Computed values

TiTaRe2 (Pmmm) / PBEsol / density 16.30 g/cm3 / average nearest-neighbor distance ⟨d<sub>NN</sub>⟩ 2.680 Å / unit-cell parameter a 3.124 Å / b-axis length 4.355 Å / length of lattice vector c 4.502 Å / Re-site bond length averaged over the 8 nearest neighbours 2.710 Å
α′-gallium(III) sulfide (Cc, No. 9) / PBE / density 3.422 g/cm3 / average nearest-neighbor distance ⟨d<sub>NN</sub>⟩ 2.291 Å / unit-cell parameter a 6.513 Å / b-axis length 11.46 Å / length of lattice vector c 6.465 Å / ∠(a, c) of the conventional cell 108.6 ° [observed: density = 3.7 g/cm³, a = 11.121, b = 6.409, c = 7.012 Å (powder, synchrotron X-ray diffraction, on the paper's own axes)]
trigonal ordered PbSi<sub>0.5</sub>Ge<sub>1.5</sub> (P3m1, No. 156) / PBEsol / density 6.556 g/cm3 / average nearest-neighbor distance ⟨d<sub>NN</sub>⟩ 2.507 Å / unit-cell parameter a 4.275 Å / length of lattice vector c 10.57 Å / Pb-site bond length averaged over the 4 nearest neighbours 2.740 Å
hexagonal LaNi<sub>3</sub>Pb<sub>2</sub> (P6/mmm, No. 191) / PBE / density 9.938 g/cm3 / average nearest-neighbor distance ⟨d<sub>NN</sub>⟩ 2.780 Å / unit-cell parameter a 5.852 Å / length of lattice vector c 4.110 Å / Ni-site bond length averaged over the 8 nearest neighbours 2.793 Å
Cd2HgSe3 (P3m1) / PBEsol / density 6.430 g/cm3 / average nearest-neighbor distance ⟨d<sub>NN</sub>⟩ 2.643 Å / unit-cell parameter a 4.323 Å / length of lattice vector c 10.57 Å / Se-site bond length averaged over the 4 nearest neighbours 2.646 Å
rhombohedral Be<sub>2</sub>Zn<sub>3</sub>Se<sub>2</sub>Te<sub>3</sub> (R3m, No. 160) / PBE / density 5.124 g/cm3 / average nearest-neighbor distance ⟨d<sub>NN</sub>⟩ 2.430 Å / unit-cell parameter a 4.105 Å / length of lattice vector c 50.29 Å / Be-site bond length averaged over the 4 nearest neighbours 2.415 Å
cubic CoNi<sub>3</sub>Si<sub>8</sub> (Pm-3m, No. 221), (001) biaxial strain, ε = -0.75% / PBEsol / density 5.002 g/cm3 / average nearest-neighbor distance ⟨d<sub>NN</sub>⟩ 2.303 Å / shortest bond length from Ni to its first coordination sphere 2.319 Å / maximum distance from Ni to its first-shell neighbors 2.320 Å / ε<sub>⊥</sub> (normal to the (001) plane) 0.848 %
MgTe (Fm-3m), started as P3221 / PBE+D3(BJ) / density 4.964 g/cm3 / average nearest-neighbor distance ⟨d<sub>NN</sub>⟩ 2.940 Å / unit-cell parameter a 5.880 Å / shortest Mg–X distance (X any atom) 2.940 Å [observed: MgTe (hexagonal, P63mc): density = 3.86 g/cm³]
cubic BiKNa2F6 (Fm-3m, no. 225) / PBEsol / density 3.294 g/cm3 / average nearest-neighbor distance ⟨d<sub>NN</sub>⟩ 2.470 Å / unit-cell parameter a 9.370 Å / Bi-site bond length averaged over the 6 nearest neighbours 2.231 Å
tetragonal Sr<sub>2</sub>TiNbO<sub>6</sub> (P4/mmm, No. 123) / r2SCAN / density 5.425 g/cm3 / average nearest-neighbor distance ⟨d<sub>NN</sub>⟩ 2.135 Å / unit-cell parameter a 3.982 Å / length of lattice vector c 7.955 Å / Ti-site bond length averaged over the 6 nearest neighbours 1.986 Å
trigonal CoAl<sub>2</sub> (P-3m1, No. 164) / PBEsol / density 4.671 g/cm3 / average nearest-neighbor distance ⟨d<sub>NN</sub>⟩ 2.434 Å / unit-cell parameter a 2.761 Å / length of lattice vector c 6.081 Å / Co-site bond length averaged over the 6 nearest neighbours 2.434 Å
hexagonal HgS (mercury sulfide) (P6<sub>3</sub>mc, No. 186) / PBE / density 7.149 g/cm3 / average nearest-neighbor distance ⟨d<sub>NN</sub>⟩ 2.597 Å / unit-cell parameter a 4.244 Å / length of lattice vector c 13.86 Å / Hg-site bond length averaged over the 4 nearest neighbours 2.599 Å [observed: HgS (cinnabar, P3121): density = 8.09 g/cm³]
orthorhombic Ag<sub>2</sub>CdPb (Pmm2, No. 25) / PBE / density 9.988 g/cm3 / average nearest-neighbor distance ⟨d<sub>NN</sub>⟩ 3.013 Å / unit-cell parameter a 3.327 Å / b-axis length 4.927 Å / length of lattice vector c 5.431 Å / Pb-site bond length averaged over the 12 nearest neighbours 3.189 Å
ZrSe2 (Fm-3m) / PBE / density 5.758 g/cm3 / average nearest-neighbor distance ⟨d<sub>NN</sub>⟩ 2.858 Å / unit-cell parameter a 6.600 Å / Se-site bond length averaged over the 4 nearest neighbours 2.858 Å [observed: ZrSe2 (P-3m1): density = 5.47 g/cm³]
monoclinic ordered Cd<sub>0.625</sub>Mg<sub>0.375</sub>Te (Cm, No. 8) / PBE / density 4.832 g/cm3 / average nearest-neighbor distance ⟨d<sub>NN</sub>⟩ 2.835 Å / unit-cell parameter a 30.47 Å / b-axis length 4.661 Å / length of lattice vector c 8.041 Å / ∠(a, c) of the conventional cell 94.92 °
SnCdTe2 (P-6m2) / PBE+D3(BJ) / density 5.419 g/cm3 / average nearest-neighbor distance ⟨d<sub>NN</sub>⟩ 2.873 Å / unit-cell parameter a 4.479 Å / length of lattice vector c 17.15 Å / Cd-site bond length averaged over the 3 nearest neighbours 2.742 Å